{"compound": "ordered Hf0.5Zr0.5F4", "space_group": "P2", "method": "PBE+D3(BJ)", "theoretical density [g/cc]": 5.637, "average nearest-neighbor distance [Å]": 2.119, "a [Å]": 4.986, "lattice parameter b [Å]": 4.974, "cell parameter along the c axis [Å]": 5.538, "mean first-shell distance ⟨R⟩ for the F site [Å]": 2.123}
{"compound": "BiLiK2Cl6", "space_group": "P4/mmm", "method": "DFT-PBE", "elastic constant C44 [GPa]": -4.77}
{"compound": "TaPb2RuO6", "space_group": "Fm-3m", "method": "DFT-PBEsol", "average DOS within approximately ±0.2 eV of the Fermi level [states/eV per atom]": 0.337, "degree of spin polarisation around E_F [%]": -73.67, "maximum spin magnetic moment on a single atom [μB]": 0.583}
{"compound": "In9NiCoK", "space_group": "P-6m2", "system": "(10-10) in-plane biaxial strain of +2.4%", "method": "PET-MAD-S 1.6 (machine-learned potential)", "average volume per atom [A^3/atom]": 24.2}
{"compound": "Sn3TiSe8", "space_group": "P2/m", "system": "(100) in-plane biaxial strain of +2.25%", "method": "vdW-DF2", "remark": "doubtful: it relaxed to a cell whose proportions differ from the given one's by over 8%", "computed band-gap energy [eV]": 0.00}
{"compound": "rutile SnO2", "method": "GW (G₀W₀@PBE)", "computed band-gap energy [eV]": 2.60, "experiment": "band gap 3.5 eV (approximate)"}
{"compound": "ordered W0.5Mo0.5S2", "space_group": "P-6m2", "system": "(0001) in-plane biaxial strain of +2%", "method": "PET-OMat-S+D3(BJ) (machine-learned potential)", "lowest optical phonon frequency at Γ (imaginary shown as negative) [cm-1]": 25.51}
{"compound": "SiO2", "space_group": "Pccn", "method": "PET-OMat-S+D3(BJ) (machine-learned potential)", "average volume per atom [A^3/atom]": 13.8, "experiment": "SiO2 (P3121): volume 12.58 Å³/atom (diffraction)"}
{"compound": "AlB2-type TaB2", "space_group": "P6/mmm", "method": "revTPSS", "average volume per atom [A^3/atom]": 9.1, "experiment": "volume 8.98 Å³/atom (diffraction)"}
{"compound": "Rh2PdO4", "space_group": "Fd-3m", "method": "DFT-PBEsol", "average volume per atom [A^3/atom]": 11.7}
{"compound": "Si3As4", "space_group": "P-43m", "method": "PET-OMat-S (machine-learned potential)", "Voigt–Reuss–Hill shear modulus [GPa]": 40.06, "VRH Young's modulus [GPa]": 96.77, "elastic constant C11 [GPa]": 90.22, "elastic constant C12 [GPa]": 37.72, "elastic constant C44 [GPa]": 53.18, "Hill-averaged Poisson ratio": 0.208}
{"compound": "Y2O3", "space_group": "R-3c", "method": "DFT-PBE", "lowest optical phonon frequency at Γ (imaginary shown as negative) [cm-1]": 143.5, "direction-averaged optical dielectric constant": 4.141, "n_avg (long-wavelength limit, mean over directions)": 2.035, "refractive index difference n_e − n_o": -0.058, "experiment": "Y2O3 (Ia-3): electronic permittivity 3.72 (square of refractive index), refractive index 1.915 (at 589 nm, 6-coordinate polymorph)"}
{"compound": "Zr2PbMgS6", "space_group": "Pmm2", "method": "DFT (r2SCAN)", "average volume per atom [A^3/atom]": 28.2}
{"compound": "TaGe", "space_group": "F-43m", "method": "DFT-PBE", "average DOS within approximately ±0.2 eV of the Fermi level [states/eV per atom]": 0.845, "avg. Fermi velocity v_F [10⁵ m/s]": 3.695}
{"compound": "SiPb", "space_group": "P63mc", "method": "DFT (r2SCAN)", "remark": "doubtful: it includes the strain energy of another functional's geometry", "ΔE (vs. I-4m2 phase) [meV atom⁻¹]": -171.8}
{"compound": "LaWP3", "space_group": "R-3c", "method": "DFT-PBE", "remark": "doubtful: it includes the strain energy of another functional's geometry", "ΔH_f [eV per atom]": -0.52}
{"compound": "Fe3Pd4Pt", "space_group": "I4/mmm", "method": "DFT (LDA)", "average DOS within approximately ±0.2 eV of the Fermi level [states/eV per atom]": 0.868, "degree of spin polarisation around E_F [%]": -53.12, "maximum spin magnetic moment on a single atom [μB]": 3.033}
{"compound": "anti-Th3P4-type Bi3La4", "method": "PET-OMat-S (machine-learned potential)", "average volume per atom [A^3/atom]": 34.5}
{"compound": "SnC", "space_group": "P3m1", "method": "DFT-PBEsol", "average DOS within approximately ±0.2 eV of the Fermi level [states/eV per atom]": 0.104}
{"compound": "Fe2BiAlO6", "space_group": "C2/m", "method": "DFT-PBEsol", "remark": "not the ground state", "computed band-gap energy [eV]": 0.00}
{"compound": "Mn2AsCl", "space_group": "P4mm", "method": "rev-vdW-DF2", "remark": "not the ground state", "theoretical density [g/cc]": 5.208, "average nearest-neighbor distance [Å]": 2.322, "a [Å]": 3.497, "cell parameter along the c axis [Å]": 5.741, "mean distance between the manganese site and the 8 closest atoms [Å]": 2.410}
{"compound": "Hg2Cd2S3Se", "space_group": "P3m1", "system": "on the lattice of Hg2Zn2S3Se", "method": "r2SCANh", "computed band-gap energy [eV]": 0.89}
{"compound": "Bi", "space_group": "P4/nmm", "method": "MACE-MPA-0 (machine-learned potential)", "average volume per atom [A^3/atom]": 34.8, "experiment": "Bi (R-3m): volume 35.39 Å³/atom (diffraction)"}
{"compound": "NiCo6Fe2Si3", "space_group": "I4/mmm", "system": "+2% axial strain along [100] at fixed cross-section", "method": "vdW-DF-cx", "average DOS within approximately ±0.4 eV of the Fermi level [states/eV per atom]": 0.920, "degree of spin polarisation around E_F [%]": -45.17, "maximum spin magnetic moment on a single atom [μB]": 2.778}
{"compound": "In4CdAs4Se", "space_group": "R3m", "method": "MACE-MPA-0 (machine-learned potential)", "ΔH_f [eV per atom]": -0.32}
{"compound": "SnZrBa2O6", "space_group": "P4/mmm", "method": "rigid-ion Morse (force field)", "Voigt–Reuss–Hill shear modulus [GPa]": 99.10, "VRH Young's modulus [GPa]": 248.2, "Hill-averaged Poisson ratio": 0.252, "polycrystalline longitudinal elastic wave velocity v_l [km/s]": 6.692, "polycrystalline transverse sound velocity [km/s]": 3.851, "Debye temperature (elastic) [K]": 523.0}
{"compound": "Hf3N4", "space_group": "Fd-3m", "method": "DFT-PBEsol", "average volume per atom [A^3/atom]": 12.9, "experiment": "Hf3N4 (I-43d): volume 10.75 Å³/atom (diffraction)"}
{"compound": "NbTi3O8", "space_group": "P2/m", "system": "(100) in-plane biaxial strain of +3%", "method": "SevenNet-l3i5 (machine-learned potential)", "strain energy [meV atom⁻¹]": 15.49, "average in-plane normal stress (+ tensile, − compressive) [GPa]": 7.481}
{"compound": "B4NP3", "space_group": "Pmm2", "method": "PET-MAD-S 1.6+D3(BJ) (machine-learned potential)", "ΔH_f [eV per atom]": -0.42}
{"compound": "MgCdZn2O4", "space_group": "P3m1", "system": "+0.75% biaxial strain in the (11-20) plane", "method": "DFT-PBE", "ε_⊥ (normal to the (11-20) plane) [%]": -0.784}
{"compound": "AgCu2AuSn2", "space_group": "I4mm", "method": "DFT (LDA)", "average volume per atom [A^3/atom]": 17.2}
{"compound": "TiCrN2", "space_group": "Imma", "method": "PET-OMat-S (machine-learned potential)", "average volume per atom [A^3/atom]": 9.2}